crystal & space group & theory & formation energy [eV per atom] & measured \\
\hline
HgHI & No. 5 & r2SCAN+rVV10 & -0.2 & - \\
BaNi2P2 & Fddd & r2SCAN & -0.9 & - \\
TlAcTe2 & No. 166 & r2SCAN+rVV10 & -1.3 & - \\
Ga2SiF6 & No. 58 & r2SCAN & -2.6 & - \\
CaLuCuSe3 & Cmcm & r2SCAN & -1.7 & - \\
Ba2AgWO6 & No. 12 & r2SCAN & -2.4 & - \\
Ca7Pt2Au2 & No. 44 & r2SCAN & -0.8 & - \\
Rh2SnP & Pmmn & r2SCAN & -0.7 & - \\
La3NiRh8 & No. 166 & r2SCAN & -0.5 & - \\
Rb3SmY2S6 & No. 12 & r2SCAN+rVV10 & -2.2 & - \\
YNi2Al9 & No. 141 & r2SCAN & -0.4 & - \\
Ba2Ni2As2N & C2/m & r2SCAN & -0.8 & - \\
Hf5MoSi4 & No. 83 & r2SCAN & -0.8 & - \\
RbIn4Br5 & No. 87 & r2SCAN+rVV10 & -0.9 & - \\
BaPb(SO4)2 & No. 26 & r2SCAN & -2.0 & - \\
Co2TiSn & P63/mmc & r2SCAN & -0.2 & Co2TiSn (Fm-3m): formation enthalpy = -154 kJ/mol (powder, 298 K, high-temperature direct synthesis calorimetry) \\